DFT results

[HSE06] SrLaGaO4 (space group I4mm): lattice parameter a = 3.845 Å, unit cell dimension c = 12.53 Å, volumetric mass density = 6.457 g/cm3, average nearest-neighbor distance = 2.109 Å, shortest interatomic distance d_min = 1.929 Å; vs expt.: SrLaGaO4 (K2NiF4 type, I4/mmm): density = 6.388 g/cm³
[r2SCAN+D3(BJ)] 2H-TaSe2 (space group No. 194), Sb_Se center, 1/16 substitution: lattice parameter a = 3.439 Å, unit cell dimension c = 13.15 Å, mean distance between the dopant and its 3 nearest neighbours = 2.865 Å, atomic volume change ΔΩ/Ω0 = 0.844 %
[r²SCAN] HfRhSn (space group No. 190): lattice parameter a = 7.326 Å, unit cell dimension c = 7.219 Å; vs expt.: a = 7.32, c = 7.148 Å (single crystal, single-crystal X-ray diffraction)
[r²SCAN] Sn4Ge9Si3 (space group P1), Ga substituting for Ge (site 7 of 9), 1 in 18: lattice parameter a = 4.073 Å, b-axis length = 7.205 Å, unit cell dimension c = 14.22 Å, mean distance between the dopant and its 4 nearest neighbours = 2.514 Å, atomic volume change ΔΩ/Ω0 = -0.117 %